Computed values

## Cs3NaNb4O12 (space group Im-3m)
PBEsol results
isotropic shear modulus μ (Hill approximation): 113.5 GPa
VRH-averaged elastic modulus E: 282.2 GPa
c11: 362.6 GPa
c12: 93.52 GPa
c44: 101.3 GPa

## IrP (space group Pnma, no. 62)
r2SCAN results
volume: 14.5 Å3/atom

## SnCs2F2I4 (space group I4/mmm, no. 139)
HSE06 results
calculated smallest direct gap: 2.371 eV

## Ti6Co5 (space group Immm, no. 71)
r2SCAN+rVV10 results
volume: 13.5 Å3/atom

## InAuS2 (space group P4_2/m, no. 84), biaxially strained by +0.5% in the (001) plane
r2SCANh results
calculated smallest direct gap: 4.119 eV

## Hf2GeSiO8 (space group P2/m, no. 10)
LDA results
remark: doubtful: it includes the strain energy of another functional's geometry
formation energy: -3.07 eV/atom

## N2S3O2 (space group C2/c, no. 15)
HSE06+D3(BJ) results
calculated Eg: 2.19 eV

## C5H6N2O5 (space group P-1, no. 2), (001)-plane biaxial strain: +2.4%, cell clamped out of plane
HSE06+D3(BJ) results
calculated Eg: 3.66 eV

## AlAgGeS4 (space group I-4, no. 82), uniaxial [001] strain of -2%
PBEsol results
strong-absorption onset (α = 10 μm⁻¹): 2.506 eV
reflectance R at λ = 589 nm: 25.22 %
real refractive index (589 nm): 3.018
extinction coefficient κ (λ = 589 nm): 0.009
real refractive index (193 nm): 2.278
extinction coefficient κ (λ = 193 nm): 1.722

## TiNbCu4Al2 (space group P4/mmm), +2% biaxial strain in the (001) plane
PBEsol results
density of states N(E) averaged over approximately EF ± 0.4 eV: 0.613 states/eV per atom
near-EF spin polarization: 1.84 %
max. atomic spin moment ms: 0.484 Bohr magnetons
mean in-plane stress (negative in compression): 2.006 GPa

## Mo2InCsO8 (space group P-3m1, no. 164), uniaxial [11-20] strain of +2.4%
r2SCAN results
remark: doubtful
electron effective mass: 2.62 m0

## AgCaF4 (space group I4/mcm, no. 140)
SevenNet-l3i5 (machine-learned potential) results
c44: 26.43 GPa
Hill-averaged Poisson ratio: 0.327
longitudinal wave velocity of the polycrystalline aggregate: 4.893 km s⁻¹
aggregate shear-wave velocity VS: 2.481 km s⁻¹
θD from the mean sound velocity: 340.3 K

## AlGaP2 (space group P-4m2, no. 115), pressure: 2 GPa
r2SCAN results
a-axis length: 3.836 Å
cell parameter along the c axis: 5.419 Å
theoretical density: 3.303 g cm⁻³
mean nearest-neighbour (NN) spacing: 2.348 Å
mean distance d_avg of the 4 nearest atoms from the Ga site: 2.349 Å

## ZrSi2 (space group Cmcm, no. 63), pressure: 20 GPa
r2SCAN results
longest Zr–X distance (X = first-shell neighbor): 2.846 Å
volumetric strain: -11.60 %

## NiV3 (space group Pm-3n, no. 223), biaxially strained by +1.2% in the (001) plane
MEAM (force field) results
E(ε) − E(0): 3.756 meV per atom
mean in-plane stress (negative in compression): 3.751 GPa

## Cu3Se2 (space group R32), at 12 GPa
OFR2 results
density of states N(E) averaged over approximately EF ± 0.2 eV: 0.793 states/eV per atom

## C8H8OSe2 (space group P-1, no. 2)
MGGAC results
directionally averaged hole effective mass (harmonic mean): 2.480 m0

## TaGe2 (space group P4/nmm, no. 129)
PET-OMat-S (machine-learned potential) results
formation energy: -0.15 eV/atom

## LaNiO3 (space group Pm-3m)
LDA results
density of states N(E) averaged over approximately EF ± 0.2 eV: 0.307 states/eV per atom

## Al6As5Sb (space group Pm, no. 6)
r2SCAN results
electron effective mass: 0.28 m0

## AlPtCoTi (space group F-43m, no. 216), uniaxial [001] strain of +1.2%
PBEsol+DMFT results
largest persistent d-electron local moment in the paramagnet: 1.121 Bohr magnetons
largest instantaneous d-shell magnetic moment: 1.611 Bohr magnetons

## YSi2 (space group P6/mmm, no. 191)
mBEEF results
density of states N(E) averaged over approximately EF ± 0.2 eV: 0.531 states/eV per atom
mean Fermi speed: 7.373 10⁵ m/s

## InAt (space group Fm-3m, no. 225)
HLE17 results
electron effective mass: 0.30 m0

## Bi2RuFeO6 (space group P4/mmm), at 5 GPa
PBEsol results
volume: 11.5 Å3/atom

## ZnCu2MgO4 (space group Pmm2, no. 25), fixed MgSn2ZnO4 cell
HSE06 results
magnetic moment: 0.25 Bohr magnetons per atom

## C6H6N2OS2 (space group P2_1, no. 4)
r2SCAN+D3(BJ)-ATM results
calculated smallest direct gap: 1.980 eV

## TlSb2 (space group P6/mmm, no. 191)
MACE-MPA-0 (machine-learned potential) results
formation energy: 0.06 eV/atom

## Ni4Pt3Fe (space group Immm, no. 71)
PET-OMat-S (machine-learned potential) results
volume: 12.7 Å3/atom

## Cr3MoNbC2 (space group Cm, no. 8), uniaxial [001] strain of -2%
PBEsol results
remark: doubtful: the average over energy may be far from the value at the Fermi level itself, and can even change the other way
density of states N(E) averaged over approximately EF ± 0.2 eV: 0.627 states/eV per atom

## RhPd8 (space group I4/mmm)
GFN1-xTB (tight binding) results
c44: 17.43 GPa
Hill-averaged Poisson ratio: 0.463
longitudinal wave velocity of the polycrystalline aggregate: 3.834 km s⁻¹
aggregate shear-wave velocity VS: 1.012 km s⁻¹
θD from the mean sound velocity: 137.4 K

## InSe (space group C2/m), -1.5% biaxial strain in the (100) plane, other dimensions held
HSE06+D3 results
calculated smallest direct gap: 2.102 eV
directionally averaged hole effective mass (harmonic mean): 0.322 m0
E(ε) − E(0): 2.715 meV per atom
mean in-plane stress (negative in compression): -1.056 GPa
experimental value: unstrained InSe (3-layer polytype, R3m): hole mass = 0.73 m_e (in the basal plane, photoluminescence of acceptor levels); unstrained InSe (rhombohedral, R3m): smallest direct gap = 1.35 eV

## Ni5Co (space group P2/m, no. 10), biaxially strained by +1.5% in the (100) plane
MEAM (force field) results
volume: 11.2 Å3/atom